We ran r2SCAN on AgZn3GaS5 (P1) and found that its net magnetization is 0.0 μB per atom.
When Tb2(CN2)3 (C2/m) is calculated with a search for hops corrected in HSE06 (with a learned potential, which alone relaxed some or all structures), the HSE06 diffusion barrier for interstitial copper along the most favourable path is 0.731 eV.
We ran r2SCAN on NbPd2Pt (I4/mmm) and found that its ρ is 13.49 g/cc, its formation energy ΔEcp relative to the most competing phases is 18 meV per atom, its cohesive energy is 5.62 eV/atom and its density of states at the Fermi level is 0.49 per eV per atom.
We ran r2SCAN on a (101)-oriented surface of Ti2Ge3 (Cmce) and found that its H2 adsorption energy ΔE_ads in the molecular state from r2SCAN is -0.37 eV.
When Gd2LuNi9 (R-3m) is calculated with r2SCAN, the E_f is -0.3 eV/atom.
When SrGd2O4 (Pnma) is calculated with r²SCAN+rVV10, the incompressibility is 105 GPa.
We ran an estimate of Ce³⁺'s light (r²SCAN+U ΔSCF and a learned potential's force constants) on monoclinic Rb2KYF6 and found that its Ce(III) luminescence Stokes shift (est.) is 0.40 eV and its estimated bandwidth of each component of the Ce³⁺ emission doublet at 300 K is 251 meV.
When a (110)-oriented surface of tetragonal perovskite strontium hafnate is calculated with HSE06, as a correction to r²SCAN+rVV10 (remark: from the mean of two faces 1.5 eV apart; about 1.8 eV more on a face of like energy; the crystal distorts in a learned potential), the IP_HSE06 is 6.00 eV and the HSE06 electron affinity of the most stable surface is 0.24 eV.